First-principles data

Calculations on Hg1 Mg1 S1 Se1 in #160 with r2SCAN+rVV10 yield a B_0 of 55 GPa.

Calculations on K1 N2 O2 Sc2 Zr1 in #166 with r2SCAN+rVV10 yield a B_0 of 158 GPa.

Calculations on pyrochlore neodymium zirconium oxide with r2SCAN yield a B_0 of 176 GPa. Experimentally, it has a bulk modulus of 145 GPa (powder, high-pressure X-ray diffraction).

With r2SCAN, we obtain for Au1 Bi2 Cs2 Y1 in #72 a B_0 of 15 GPa.

Calculations on Ca2Nb2O7 in P21 with r2SCAN yield a B_0 of 124 GPa.

With r2SCAN, we obtain for magnesium dioxide (MgO2) in #187 a B_0 of 134 GPa.

With r2SCAN, we obtain for Nb1 Ta3 Tc4 in #229 a B_0 of 268 GPa.

Calculations on Hf2 O3 Se1 in #4 with r2SCAN+rVV10 yield a B_0 of 152 GPa.

Calculations on Cu1 S2 Sc1 in #186 with r2SCAN yield a B_0 of 91 GPa.

Calculations on Al1 Cs2 In1 Se4 in #15 with r2SCAN yield a B_0 of 23 GPa.

Calculations on Li2 O5 Zn4 in #58 with r2SCAN yield a B_0 of 124 GPa.

Calculations on CdZnAs4 in P21/c with r2SCAN yield a B_0 of 54 GPa.

With r2SCAN, we obtain for KBa3Ta4O12 in Im-3m a B_0 of 199 GPa.

With r2SCAN, we obtain for B4 Li1 Y1 in #65 a B_0 of 149 GPa.

Calculations on Ga1 Si1 Yb2 in #38 with PBEsol yield a B_0 of 59 GPa.

Calculations on barium tellurite (BaTeO3) in #76 with r2SCAN yield a B_0 of 29 GPa.

With PBEsol, we obtain for Ba2 O9 Re2 in #129 a B_0 of 28 GPa.

Calculations on Zn2SnGeP4 in I-4 with r2SCAN+rVV10 yield a B_0 of 81 GPa.

Calculations on Si1 Ta1 Te1 in #129 with r2SCAN+D4 yield a B_0 of 54 GPa.

Calculations on La6Ni6P17 in I-43m with r2SCAN yield a B_0 of 106 GPa.

Calculations on HfTi2Cu in P4/mmm with r2SCAN yield a B_0 of 106 GPa.

Calculations on pyrite platinum dinitride with r2SCAN yield a B_0 of 321 GPa. Experimentally, PtN2 (Pa-3) has a bulk modulus of 354 GPa (X-ray equation of state).

With r2SCAN, we obtain for Fe1 Ni1 O3 in #148 a B_0 of 208 GPa.

Calculations on As1 Cs1 Ga2 O9 Rb1 Ta1 in #19 with r2SCAN yield a B_0 of 38 GPa.